DFT results

crystal & symmetry & system & theory & atomic volume [A^3/atom] & experiment \\
\hline
B2 MgY & - & - & DFT (r2SCAN) & 27.7 & volume 27.20 Å³/atom (diffraction) \\
zincblende boron phosphide & - & - & DFT-PBE & 11.8 & volume 11.77 Å³/atom (diffraction) \\
D022 tantalum trialuminide & - & -2.4% biaxial strain parallel to (110) & EAM (force field) & 16.3 & unstrained TaAl3 (I4/mmm): volume 15.75 Å³/atom (293 K, diffraction) \\
WC-type zirconium monosulfide & - & - & optB88-vdW & 18.1 & ZrS (P4/nmm): volume 19.88 Å³/atom (diffraction) \\
AlBNP & P3m1, #156 & -1.5% uniaxial strain parallel to [1-100] & PET-MAD-S 1.6+D3(BJ) (machine-learned potential) & 11.2 & - \\
nickeline (nickel arsenide) & P6_3/mmc, #194 & -1% biaxial strain parallel to (0001) & PET-OMat-S (machine-learned potential) & 14.2 & unstrained NiAs (P63/mmc): volume 14.07 Å³/atom (diffraction) \\
antifluorite lithium telluride & - & +1.2% uniaxial strain parallel to [111] & DFT-PBEsol & 22.5 & unstrained Li2Te (Fm-3m): volume 22.93 Å³/atom (diffraction) \\
Al2GaAsSb2 & I-4m2, #119 & - & DFT-PBEsol & 26.8 & - \\
α-gallium nitride & - & -2% uniaxial strain parallel to [0001] & DFT-PBEsol & 11.2 & unstrained GaN (P63mc): volume 11.52 Å³/atom (diffraction) \\
w-aluminum nitride & - & -2% biaxial strain parallel to (0001) & DFT-PBE & 10.3 & unstrained AlN (P63mc): volume 10.43 Å³/atom (diffraction) \\
ZnSiN2 & R3m & +3% biaxial strain in the (11-20) plane & PET-OMAD-S (machine-learned potential) & 10.9 & - \\
rhombohedral perovskite potassium niobate & - & - & DFT-PBE & 13.5 & KNbO3 (P4mm): volume 12.98 Å³/atom (diffraction) \\
RhIr & P4/mmm, #123 & - & PET-OMAD-S (machine-learned potential) & 13.8 & - \\
rutile-type silica & - & +1% uniaxial strain parallel to [100] & RPBE+D3 & 8.0 & unstrained SiO2 (P42/mnm): volume 7.77 Å³/atom (300 K, diffraction) \\
In3N2As & P3m1 & - & DFT-PBE & 20.3 & - \\
AlB2-type scandium diboride & - & - & DFT-PBE & 10.1 & volume 10.08 Å³/atom (diffraction) \\